Simulation summary

Within r2SCAN, Ir₆ZnAl₅ (#65) is found to have a volume of 13.4 Å³/atom.
AuTa₁₄C₇S₁₄ (#148) was studied in r2SCAN, where its volume equals 18.3 Å³/atom.
Within r²SCAN+rVV10, KSi2Se4 (C2/m) is found to have a volume of 29.9 Å³/atom.
Within BEEF-vdW, Ca₂Pd₁₂AgTl (#67) is found to have a volume of 17.6 Å³/atom.
Na₃TlF₆ (#14) was studied in r²SCAN+rVV10, where its volume equals 13.6 Å³/atom.
In the lab, InGaO3 (P63/mmc) shows a volume of 11.42 Å³/atom (diffraction). Within r2SCAN, InGaO3 (Pnma) is found to have a volume of 10.5 Å³/atom.
Within r2SCAN, HfIrAs (#189) is found to have a volume of 16.4 Å³/atom.
Sc₉Al₄N₆ (#63) was studied in r2SCAN, where its volume equals 14.2 Å³/atom.
ReCoOs2 (Cmcm) was studied in r2SCAN, where its volume equals 13.2 Å³/atom.
Zr₂PS₂ (#166) was studied in r²SCAN+rVV10, where its volume equals 21.0 Å³/atom.
AuInGa₂As₂Te₂ (#115) was studied in r2SCAN, where its volume equals 27.8 Å³/atom.
Within HSE06, GaCrO3 (R3c) is found to have a volume of 9.7 Å³/atom.